First-principles data

At the r2SCAN level, SnHgSeTe in Pm shows a cell volume per atom of 28.4 A^3/atom. At the MACE-MPA-0 (machine-learned potential) level, Co2Pd in I4/mmm shows a cell volume per atom of 12.6 A^3/atom. According to PBE, SrCaCu2O4 in P4/mmm (-0.5% (001) biaxial strain) has a cell volume per atom of 12.9 A^3/atom. According to vdW-DF-C09, NiAs-type palladium antimonide has a cell volume per atom of 20.7 A^3/atom. In the lab, it shows a volume of 20.10 Å³/atom (diffraction). At the SevenNet-l3i5 (machine-learned potential) level, In3As2Sb in Cm shows a cell volume per atom of 31.8 A^3/atom. According to PBE, CdHgS2 in R3m (+1% uniaxial strain parallel to [11-20]) has a cell volume per atom of 26.5 A^3/atom. According to MACE-MPA-0 (machine-learned potential), Mn2YNbO6 in Cc has a cell volume per atom of 14.2 A^3/atom. At the PBE level, Sn2Si3C2Ge3 in R3m (+2.4% biaxial strain in the (0001) plane) shows a cell volume per atom of 20.8 A^3/atom.